Computed values

tetragonal MgRb3Br5 [I4/mcm, tetragonal]
functional: r²SCAN+rVV10
average QTAIM atomic volume of Rb: 28.5 Å³
average QTAIM atomic volume of Mg: 6.2 Å³
average QTAIM atomic volume of Br: 43.7 Å³

orthorhombic BiAg2O3 [Pnna, orthorhombic]
functional: r2SCAN meta-GGA
NN Ag–O separation: 2.12 Å
NN Bi–O separation: 2.19 Å

Dy4B6O15 [C2/c]
functional: r2SCAN meta-GGA
NN B–O separation: 1.42 Å
NN Dy–O separation: 2.22 Å

RbUO3 [Pm-3m]
functional: r²SCAN+U
largest sphere-integrated spin magnetic moment: 0.94 Bohr magnetons
experimental value: ordered moment 0.2 μB (for U, low-temperature neutron powder diffraction)

rhombohedral MnSrF6 [R-3, rhombohedral]
functional: r²SCAN+U
electron DOS mass m_de: 8.9 m0
effective conduction band density of states (300 K): 6.6e+20 cm^-3
energy separation to the next conduction band of the same spin: 0.00 eV
energy distance to the bottom of the conduction band of opposite spin: 0.68 eV
effective mass of holes: 6.4 m0
effective hole mass for density of states calculations: 11 m0

orthorhombic In5Ir2Ca [Immm, orthorhombic]
functional: r2SCAN meta-GGA
density of states at the Fermi level with spin-orbit coupling: 0.43 per eV per atom

tetragonal In5IrYb [P4/mmm, tetragonal]
functional: r2SCAN meta-GGA
interband imaginary permittivity ε″ at 0.5 eV: 51
interband imaginary permittivity ε″ at 0.75 eV: 43
interband imaginary permittivity ε″ at 1 eV: 33
interband imaginary permittivity ε″ at 1.25 eV: 29
interband imaginary permittivity ε″ at 1.5 eV: 28
interband imaginary permittivity ε″ at 2 eV: 23

rhombohedral AlCuNiCa [R3m, rhombohedral]
functional: r2SCAN meta-GGA
spectral width of the indefinite-permittivity range: 0.00 eV
interband ε_2 averaged over 800–2500 nm: 14

rhombohedral Co12DyB6 [R-3m, rhombohedral]
functional: r2SCAN meta-GGA
Dy 5d orbital occupancy per atom: 2.0
band center ε_5d − E_F of occupied Dy states: -3.03 eV
Co 3d orbital occupancy per atom: 7.8
band center ε_3d − E_F of occupied Co states: -2.33 eV
B 2p orbital occupancy per atom: 2.7
band center ε_2p − E_F of occupied B states: -4.44 eV

trigonal Co2Ca3H12 [P-3m1, trigonal]
functional: r²SCAN shifted to the HSE06 gap
direct absorption onset at α = 1 μm⁻¹: 4.62 eV
calculated excess of the optical onset over the energy gap: 0.36 eV
direct absorption onset at α = 10 μm⁻¹: 5.78 eV
direct absorption coefficient at 589 nm: 0.00 per μm
photovoltaic efficiency limit of a 0.5 μm film from direct optical transitions: 0.0 %

orthorhombic NpZnO4 [Cmmm, orthorhombic]
functional: r²SCAN+U
ΔE_hull: 0.0 meV atom⁻¹
calculated density: 8.23 g/cm³

C9H10O4 [P21]
functional: r²SCAN+rVV10
formation enthalpy: -0.4 eV/atom

RbKZn2Sb2 [P-3m1]
functional: r²SCAN+rVV10
shear modulus G: 21.6 GPa
tensile modulus: 52.2 GPa
negative ratio of transverse to axial strain: 0.21
calculated density: 4.36 g/cm³
bulk modulus under hydrostatic loading: 26.1 GPa
universal elastic anisotropy index: 1.3

monoclinic RhTlO2 [P21/m, monoclinic]
functional: r²SCAN + SOC
valence-band spin splitting: 0.00 meV
valence-band spin-splitting coefficient α: 0.00 eV Å
spin-orbit-induced spin splitting in the conduction band: 0.00 meV
conduction-band spin-splitting coefficient α: 0.00 eV Å

triclinic TaYON2 [P1, triclinic]
functional: HSE06 hybrid DFT
calculated band gap E_g: 2.9 eV
experimental value: TaYON2 (alloy, Pnma): band gap 2.1 eV (diffuse reflectance)

tetragonal Ga2Ag6Ba [P4/mmm, tetragonal]
functional: r2SCAN meta-GGA
spectral width of the indefinite-permittivity range: 0.00 eV
interband ε_2 averaged over 800–2500 nm: 40

Fr2MnPo2 [Ibam]
functional: r²SCAN+rVV10
largest sphere-integrated spin magnetic moment: 4.40 Bohr magnetons

monoclinic Ag2FeLa8 [C2/m, monoclinic]
functional: r2SCAN meta-GGA
net magnetic moment μ: 0.2 Bohr magnetons per atom

tetragonal PaSiO4 [I41/amd, tetragonal]
functional: r2SCAN meta-GGA
volume: 13 Å3/atom

SbKrF7 [P21/c]
functional: r²SCAN+rVV10
Sb 5s orbital occupancy per atom: 0.6
occupied Sb 5s band center relative to the valence band maximum: -6.65 eV
Sb 5p orbital occupancy per atom: 0.8
occupied Sb 5p band center relative to the valence band maximum: -3.39 eV
Kr 4p orbital occupancy per atom: 4.8
occupied Kr 4p band center relative to the valence band maximum: -2.97 eV

CeU3Np2S6 [C2/m]
functional: r2SCAN meta-GGA
net magnetic moment μ: 0.1 Bohr magnetons per atom

tetragonal AgCuSb [I4/mmm, tetragonal]
functional: r2SCAN meta-GGA
Re ε_r at 633 nm wavelength: -3.7
imaginary part of the dielectric constant at a wavelength of 633 nm: 16

monoclinic C6H16Cl2N2Pd [Cc, monoclinic]
functional: r²SCAN + SOC
valence-band spin splitting: 4 meV
spin-orbit-induced spin splitting in the conduction band: 0.00 meV

Rb2CuBr5 [I4mm]
functional: r²SCAN+rVV10
NN Cu–Br separation: 2.38 Å
NN Rb–Br separation: 3.52 Å

Rb2CdNp3O12 [C2/c]
functional: HSE06 hybrid DFT
calculated band gap E_g: 2.9 eV

Hf2CuAl3 [R-3m]
functional: r2SCAN meta-GGA
formation enthalpy: -0.5 eV/atom

NaInWF6 [P-31c]
functional: r²SCAN+U
formation enthalpy: -2.6 eV/atom

orthorhombic Ti2MnSbO8 [Cmmm, orthorhombic]
functional: HSE06 hybrid DFT
calculated band gap E_g: 2.6 eV

tetragonal Ag6MgSb [P4/mmm, tetragonal]
functional: r2SCAN meta-GGA
formation enthalpy: 0.0 eV/atom

tetragonal Al2Ir2CoFeZr2 [P-4m2, tetragonal]
functional: r2SCAN meta-GGA
net magnetic moment μ: 0.0 Bohr magnetons per atom

tetragonal ScPSe [P4/nmm, tetragonal]
functional: r2SCAN meta-GGA
ħω_p (intraband, unscreened): 4.44 eV
smallest principal value of unscreened ħω_p: 1.11 eV
position of the lowest plasmon resonance: 1.36 eV
width of the transparency window above the plasmon: 0.00 eV
percentage of solar radiation absorbed by an opaque slab: 48 %
luminous transmittance of a 10 nm thick film: 38 %

PrPm5N6 [C2/m]
functional: r2SCAN meta-GGA
average partial charge on praseodymium by Bader partitioning: 1.84 e
average partial charge on promethium by Bader partitioning: 1.85 e
average partial charge on nitrogen by Bader partitioning: -1.85 e